DFT results

Formula  Symmetry  Case  Method  Average volume per atom [Å³/atom]  expt.
HgZnSe2 (mercury zinc selenide)  P3m1  ordered, space group P3m1, 38% unlike pairs  r2SCAN meta-GGA  26.1  -
Al2AsSb  P-4m2  (001)-plane biaxial strain: -1%  r2SCAN meta-GGA  25.8  -
ThCr2Si2-type SrPd2Sb2  -  -  r2SCAN meta-GGA  23.8  -
Sr2H2ClBr  P4mm  -  SevenNet-l3i5 (machine-learned potential)  21.3  -
Co2NiSi6  Fmmm  -  DFT (PBE)  12.9  -
ZnHgSeTe  R3m  -  PET-MAD-S 1.6 (machine-learned potential)  28.9  -
Cd3ZnS4 (cadmium zinc sulfide)  P3m1  (0001)-plane biaxial strain: +1.2%  Stillinger-Weber (force field)  23.8  -
Sn3SSe5  R3  (0001)-plane biaxial strain: +0.75%  PET-OMAD-S+D3(BJ) (machine-learned potential)  23.1  -
CuPt-ordered In2PAs  -  -  PET-OMAD-S (machine-learned potential)  26.8  -
HfGe2SiO8  Cmmm  +3.6% axial strain in the [010] direction  MACE-MPA-0+D3(BJ) (machine-learned potential)  10.1  -
Nb  Im-3m  at 2 GPa  vdW-DF-cx  17.3  Nb (Im-3m) at ambient pressure: volume 17.98 Å³/atom (diffraction)
Na2TaNbO6 (sodium tantalum niobium oxide)  R3  at 4 GPa  MACE-MPA-0 (machine-learned potential)  12.0  -
SnHfSiO6  P2  (001)-plane biaxial strain: +2%  MACE-MPA-0 (machine-learned potential)  20.6  -
D022 TaAl3  I4/mmm  at 8 GPa  vdW-DF-C09  15.0  TaAl3 (I4/mmm) at ambient pressure: volume 15.75 Å³/atom (293 K, diffraction)
Ga3Al3N5P  P3m1  -  DFT (PBEsol)  12.2  -
rock-salt AgBr  -  -  WC  22.9  volume 24.04 Å³/atom (diffraction)
rock-salt TiN  -  -  DFT (PBE)  9.6  volume 9.49 Å³/atom (diffraction)
VPtTe4  P2/m  -  PBE+D3(BJ)  24.6  -
PbSi5Ge6  C2  -  r2SCAN meta-GGA  22.7  -
Cd4Se3Te  P3m1  +3% axial strain in the [0001] direction  bond-order (force field)  29.4  -
SnGe3Se4  Pm  -  DFT (PBEsol)  23.0  -
FeCoPd2  F-43m  -  PET-OMat-S (machine-learned potential)  13.8  -
wurtzite InP  -  -  CHGNet 0.3.0 (machine-learned potential)  26.4  InP (F-43m): volume 25.41 Å³/atom (diffraction)
GeSi3  P3m1  -  PET-OMat-S (machine-learned potential)  21.1  -